Computed values

| formula | symmetry | case | theory | calculated band gap [eV] | observed |
|---|---|---|---|---|---|
| chalcopyrite CuInTe2 | - | - | SCAN+rVV10 | 0.20 | band gap 0.95 eV |
| high-pressure clinoenstatite (MgSiO3) | C2/c | - | HSE | 6.66 | MgSiO3 (enstatite, Pbca): band gap 8.8 eV (300 K, normal-incidence specular reflectance) |
| monoclinic BiGe2SbSe5 | Cm, monoclinic | - | GW (G0W0 from HSE06) | 0.37 | - |
| Li2PtGa | F-43m | - | HISS | 0.00 | - |
| tetragonal InRh3 | I4/mmm, tetragonal | same cell size and shape as Pd3In | r2SCAN+rVV10 | 0.00 | - |
| rhombohedral BaCuGaPd | R3m, rhombohedral | - | HSE12s | 0.00 | - |
| CdAl2 | Fm-3m | - | HSE | 0.00 | - |
| Th3As4 | R-3m | - | HSE | 0.00 | Th3As4 (I-43d): band gap 0.43 eV (experimental value quoted from the Gmelin handbook) |
| orthorhombic Hf2N3Ru | Immm, orthorhombic | same cell size and shape as Hf2NbN3 | HSE | 0.00 | - |
| tetragonal In3Ru | P42/mnm, tetragonal | +1.2% [001]/[110] shear strain | HSE | 0.58 | - |
| orthorhombic ordered Mg0.5Hg0.5S | Pmc21, orthorhombic | - | GGA-PBEsol | 1.19 | - |
| tetragonal AuGaHg2S4 | I-42m, tetragonal | - | MS1 | 0.00 | - |
| tetragonal O4VY | I41/amd, tetragonal | - | r²SCAN | 3.30 | optical gap 4.0 eV (approximate absorption edge) |
| CsCl-type RuTi | - | +6.75% [001]/[110] shear strain | LAK | 0.00 | unstrained RuTi (B2, Pm-3m): band gap 0 eV (a metal, no gap) |
| tetragonal BrISr | P4/nmm, tetragonal | - | revM11 | 9.20 | BrISr (Pnma): optical gap 5.7 eV (78 K) |
| rhombohedral AuBa2Cu | R3m, rhombohedral | ε_[1-100] = +1.2%, uniaxial | HSEsol | 0.00 | - |
| K2ZnPbO4 | P2/m | on the lattice of K2CdPbO4 | evGW@r2SCAN | 2.59 | - |
| orthorhombic CoMo2RuW | Fmm2, orthorhombic | - | HSE | 0.00 | - |
| Ti3Cu2 | I4/mmm | at 2 GPa | HSE03 | 0.00 | - |
| rock-salt CsF | Fm-3m | +0.8% uniaxial strain along [001] | GGA-PBEsol | 5.34 | unstrained CsF (Fm-3m): band gap 10.0 eV |
| trigonal HfS5SeSn2 | P3m1, trigonal | same cell size and shape as HfTi2S5Se | HSE06+D3(BJ) | 0.50 | - |
| rhombohedral Cs4P2Zn | R-3m, rhombohedral | ε_biax = +0.8% in the (0001) plane | PBEsol+D3(BJ) | 0.77 | - |
| cubic BN | F-43m, cubic | ε_[111] = -1.5%, uniaxial | HSE | 5.88 | unstrained BN (zincblende, F-43m): band gap 6.4 eV (300 K) |
| monoclinic Pb2Se4SnZn | Pm, monoclinic | same cell size and shape as Pb2SnZnS4 | HISS | 1.14 | - |
| orthorhombic ordered Sn0.125Ge0.125Si0.75 | Pmm2, orthorhombic | - | MVS | 0.59 | - |
| ZrNiAuAl | P-3m1 | - | HSE12s+SOC | 0.00 | - |
| Ni2Ge | P63/mmc | - | HSE | 0.00 | - |
| tetragonal AuPd3 | I4/mmm, tetragonal | ε_biax = -0.75% in the (100) plane | HSE | 0.00 | - |
| trigonal Al2N6Sc3Y | P-3m1, trigonal | - | SCAN0 | 2.09 | - |
| trigonal AlAs2Bi2In3 | P3m1, trigonal | same cell size and shape as In3AlAs2Sb2 | HSE12+SOC | 0.00 | - |
| cubic Al2Mg6N | Fm-3m, cubic | - | LDA | 0.00 | - |
| hexagonal Cu3Ir2Pt | P-6m2, hexagonal | ε_biax = +2.25% in the (0001) plane | HSE03 | 0.00 | - |